Calculated properties

crystal  space group  system  experimental value  method  atomic volume [Å^3/atom]
TiNbV2N4  P3m1  -  -  DFT (PBE)  11.2
BiBr6Cs2Li  Fm-3m, cubic  -1% uniaxial strain along [111]  -  MACE-MPA-0 (machine-learned potential)  36.6
C2N3Zr5  R-3m, rhombohedral  +2.4% biaxial strain in the (0001) plane  -  DFT (PBEsol)  12.6
AgAsBa  P6_3/mmc, hexagonal  -1.5% biaxial strain in the (10-10) plane  unstrained AgAsBa (P63/mmc): volume = 27.32 Å³/atom (diffraction)  DFT (r2SCAN)  27.2